Simulation summary

PdMnMg (space group P4/nmm)
functional: r²SCAN
calculated bandgap energy: 0.00 eV

Ga5As5H5IBr4 (space group Cm)
functional: r2SCAN+rVV10 with independent particles and HSE06's gap, at long wavelengths
long-wavelength birefringence in the independent-particle approximation: 0.248

CuAc2O4 (space group I4/mmm)
functional: r2SCAN+U
calculated bandgap energy: 0.25 eV

Hf2MnS4 (space group Fd-3m)
functional: r2SCAN, from the optical spectrum
plasma frequency ω_p of the free electrons: 3.13 eV

HgS (space group Pnma)
functional: HSE
calculated bandgap energy: 2.62 eV
measured: HgS (trigonal): band gap = 2.0 eV (approximate value)

Hf8AgYCa2Ba4O24 (space group Pm)
functional: r²SCAN
total magnetic moment per atom: 0.00 μB per atom

K2Mo3ReO12 (space group Fmmm)
functional: r²SCAN
enthalpy of formation: -2.09 eV per atom

Nb2MgO4 (space group R3m)
functional: r2SCAN+rVV10
total magnetic moment per atom: 0.00 μB per atom

Nb2CaO6 (space group C2/m)
functional: HSE06, on the structure from r2SCAN
optical dielectric constant ε_∞ calculated with HSE06: 3.75

AgMg2AlS4 (space group I-42m)
functional: DD-RSH-CAM with spin-orbit coupling
calculated minimum direct energy gap less the fundamental gap with the dielectric-dependent range-separated hybrid DD-RSH-CAM: 0.20 eV

Cu3AuO2 (space group R-3m), temperature: 300
functional: derived from AMSET without the carriers' screening of phonons (r2SCAN's bands fitted to HSE06's, with spin-orbit coupling), and from the phonons' Boltzmann equation (r2SCAN+U)
figure of merit zT at 900 K and optimal electron doping, with κ_l scaled from its 300 K value: 0.94

MnGeN2 (space group I-42d), (112) surface
functional: r²SCAN
remark: may be polar
E_surf: 1.79 J m⁻²

CuRhO2 (space group P63/mmc)
functional: r²SCAN
calculated bandgap energy: 1.00 eV
measured: CuRhO2 (R-3m): optical gap = 1.9 eV (roughly, at an unstated temperature, by diffuse reflectance, on a powder)

orthorhombic GeS (space group Pnma), (100) surface plane
functional: r2SCAN+D4
E_vac − E_VBM: 5.25 eV
measured: GeS (orthorhombic (GeS-type, Pnma)): ionisation energy = 5.7 eV (photoemission)

W5Ta4La4O27 (space group P-3c1)
functional: r²SCAN
rigidity modulus: 95 GPa
tensile modulus: 244 GPa

NdLuF6 (space group Pmc21)
functional: HSE
remark: 4f levels left out
calculated minimum direct energy gap: 9.77 eV
calculated electronic band gap E_g with SOC included: 9.36 eV